First-principles data

| Compound | Space group | Case | Functional | Remark | Result | measured |
|---|---|---|---|---|---|---|
| Na₂TaNbO₆ (sodium tantalum niobium oxide) | R3, #146 | - | AM05 | - | theoretical largest spacing between adjacent energy levels near the Fermi level 4.190 eV; theoretical electronic gap between occupied and empty levels 4.190 eV | - |
| Ga3AlN4 | Pm | neutral O interstitial, 32-atom cell, from the pure elements | DFT-r2SCAN | doubtful: it includes the strain energy of another functional's geometry | energy of formation 1.52 eV | - |
| Fe3Sn | P63/mmc | - | DFT-PBEsol | - | density of states within about 0.2 eV of the Fermi energy 0.639 states/eV per atom; electron spin polarization in an energy window around EF -5.07 %; max. atomic spin moment ms 2.271 μ_B | ordered moment 2.27 μB (single crystal, for Fe, 2 K, SQUID saturation magnetisation per Fe) |
| Tl₃AsSe₂S | Cm, #8 | (010) surface, film 9.6 angstroms in thickness | HSE06@PBE | - | theoretical band-gap energy 1.93 eV | - |
| ZrO2 | Pca21 | (010) surface, 15.3 Å film | DFT (LDA) | - | ionization potential 7.13 eV | - |
| MgZnO₂ (magnesium zinc oxide) | R3̄m, #166 | (112̄0) surface, film 7.5 angstroms in thickness | DFT-PBEsol | - | surface formation energy 1.92 J m⁻² | - |
| Co-Cu compound CoCu₂ | I4/mmm, #139 | (001) surface, film 5.5 angstroms in thickness | DFT-PBEsol | - | magnetic moment 0.55 μB per atom | - |
| GaSe (gallium selenide) | - | zinc substituting for gallium in a sheet, 1/18 substitution | DFT-PBE | doubtful: the moment doesn't fit the electron count, so bands are partly filled on this k-mesh | total spin magnetic moment of the cell 0.500 μ_B; max. atomic spin moment ms 0.048 μ_B | - |
| Cd₂YBiO₄Br₂ | Pm, #6 | - | MACE-MPA-0 (machine-learned potential) | - | polycrystalline shear modulus in the Voigt-Reuss-Hill approximation 14.89 GPa; aggregate Young's modulus Y (VRH) 39.66 GPa; max. Γ phonon freq. (computed cell) 526.6 cm⁻¹; VRH Poisson's ratio 0.332; polycrystalline longitudinal sound velocity 3.281 km s⁻¹; transverse acoustic velocity vT in polycrystalline form 1.645 km s⁻¹ | - |
| TaNbP₂ (tantalum niobium phosphide) | Cm, #8 | neutral hydrogen interstitial, 24 atoms per supercell, pure elements as reference | RPBE | doubtful: it includes the strain energy of another functional's geometry | energy of formation 0.22 eV | - |
| HgZnS₂ (mercury zinc sulfide) | P3m1, #156 | (112̄0) surface, film 5.9 angstroms in thickness | DFT-PBEsol | - | mean nearest-neighbour distance 2.322 Å; film thickness (nucleus to nucleus) 4.428 Å; shortest interatomic distance d_min 2.244 Å | - |
| BiAs3Sb4Se6Te6 | Pm | - | PBE+D3(BJ) | - | E_mix (ref. Bi₂Sb₂Se₃Te₃ and As₂Sb₂Se₃Te₃, both Cm) 13.56 meV/atom | - |
| K-In-Sn compound KInSn | F4̄3m, #216 | mercury substituting for indium, 1/8 substitution | DFT-PBEsol | doubtful | density of states within about 0.4 eV of the Fermi energy 0.226 states/eV per atom | - |
| Zr₄C₃N | Pm3̄m, #221 | - | DFT-PBEsol | - | K0 246 GPa | - |
| Ba₂PtAuAs₂ (barium platinum gold arsenide) | P6̄m2, #187 | (112̄0) surface, film 4.4 angstroms in thickness | DFT-PBEsol | - | mean nearest-neighbour distance 2.675 Å; film thickness (nucleus to nucleus) 2.906 Å; shortest interatomic distance d_min 2.397 Å | - |
| Pt₂Ni₂GeSi | P3m1, #156 | - | DFT-PBEsol | - | theoretical band-gap energy 0.00 eV | - |
| Li₄SrSe₂Br₂ | P4/mmm, #123 | tellurium substituting for selenium, 1/8 substitution | DFT-PBEsol | - | length of lattice vector a 4.524 Å; c-axis lattice parameter 11.33 Å; average distance from the impurity site to the 4 nearest atoms 2.637 Å; per-atom volume change ΔV/V0 2.168 % | - |
| hexagonal La2O2S | P-3m1 | (11-20) surface, 8.0 Å film | HSE06@PBE | - | E_vac − E_CBM 1.13 eV | - |
| AlInSc₂O₆ (aluminum indium scandium oxide) | R3, #146 | - | SevenNet-l3i5 (machine-learned potential) | - | average volume per atom 11.3 Å³ per atom | - |
| TiTaGe₂ (titanium tantalum germanide) | Amm2, #38 | (010) surface, film 9.0 angstroms in thickness | DFT-r2SCAN | - | density of states within about 0.2 eV of the Fermi energy 0.732 states/eV per atom | - |
| WAs2 | C2/m | (100) surface, 12.0 Å film | DFT-PBE | - | surface formation energy 1.10 J m⁻² | - |
| SnPb3O4 | I4mm | sheet, 1 layer | rVV10 | - | formation enthalpy -1.18 eV per atom | - |
| Ca₂SbCl | P3m1, #156 | (112̄0) surface, film 9.2 angstroms in thickness | HSE06@PBE | - | theoretical band-gap energy 1.91 eV | - |
| TiTaSi₄ (titanium tantalum silicide) | P2/c, #13 | zirconium substituting for titanium, 16.7% Zr-doped | DFT-PBEsol | - | length of lattice vector a 4.785 Å; lattice constant b 8.591 Å; c-axis lattice parameter 4.787 Å; average distance from the impurity site to the 10 nearest atoms 2.728 Å; per-atom volume change ΔV/V0 1.428 % | - |